Simulation summary

trigonal Ge3C [No. 156] was studied in DFT-LDA (remark: without LO-TO splitting), where its maximum zone-center phonon frequency (no LO-TO splitting) equals 618 cm^-1. Within BEEF-vdW, tetragonal CaPdAlSi2 (calcium palladium aluminum silicide) [No. 119] is found to have a formation energy from the elements of -0.57 eV atom⁻¹. Within HSE, tetragonal TiNbAl6 intermetallic [No. 123] is found to have a volume per atom of 15.7 A^3/atom. Within PET-MAD-S 1.6 (machine-learned potential), monoclinic CsK2Ac3Te6 (cesium potassium actinium telluride) [No. 12] is found to have a transverse elastic wave velocity in the polycrystal of 1.705 km s⁻¹ and a θD from elastic constants of 161.2 K. Within r²SCAN, monoclinic Pb2Cd2S3Te [No. 6] (+4.5% uniaxial strain along [010]) is found to have a lattice parameter along the a axis of 7.320 angstrom, a cell length b of 4.492 angstrom, a unit cell dimension c of 7.503 angstrom, a ρ of 5.814 g/cc, a mean NN distance of 2.630 angstrom and a smallest first-neighbour distance of lead of 2.765 angstrom. In experiments on BaFeO3 (cubic perovskite, Pm-3m) at ambient pressure, the saturation moment per atom is 0.7 μB (powder, in a saturating field, magnetisation). Within sX-LDA, cubic BaFeO3 [No. 221] (at 3 GPa) is found to have a total magnetic moment per atom of 0.80 μB per atom. triclinic SnPt3S4Se2Te2 [No. 1] was studied in HSE06+D3(BJ), where its volume per atom equals 20.2 A^3/atom. Within r²SCAN, Sr2CaPbTe4 [P2/m] (+0.5% uniaxial strain along [001]) is found to have a volume per atom of 35.9 A^3/atom. hexagonal BaCdOPo [No. 186] was studied in AM05, where its calculated minimum direct band gap equals 0.771 eV. Within r²SCAN, NbAs [I41md] (+2% biaxial strain in the (110) plane) is found to have an εzz (z normal to the (110) plane) of -0.809 %. Within r²SCAN, rhombohedral MgCd4S2Se3 [No. 160] (remark: without LO-TO splitting) is found to have a maximum zone-center phonon frequency (no LO-TO splitting) of 322 cm^-1. chalcopyrite CuGaS2 [I-42d] was studied in GGA-PBEsol, where its GH equals 38.01 GPa, its isotropic Young's modulus in the Voigt–Reuss–Hill (VRH) scheme equals 99.58 GPa, its C11 equals 118.3 GPa, its C12 equals 71.31 GPa, its C13 equals 72.05 GPa and its C33 equals 119.4 GPa. Within PET-OMat-S (machine-learned potential), rhombohedral Cd5S2SeTe2 [No. 160] is found to have a formation energy from the elements of -0.53 eV atom⁻¹. Within GGA-PBEsol, tetragonal ScAlGe (scandium aluminum germanide) [No. 139] is found to have a formation energy from the elements of -0.64 eV atom⁻¹. monoclinic In2Ga2S3Se [No. 8] (+1% biaxial strain in the (100) plane) was studied in r2SCAN+D3(BJ), where its lowest zone-centre optic mode frequency (negative when imaginary) equals 53.87 cm^-1. rhombohedral Mg2Zn2S3Te [No. 160] (+1.5% biaxial strain in the (0001) plane, other dimensions held) was studied in r²SCAN, where its lowest zone-centre optic mode frequency (negative when imaginary) equals 36.95 cm^-1.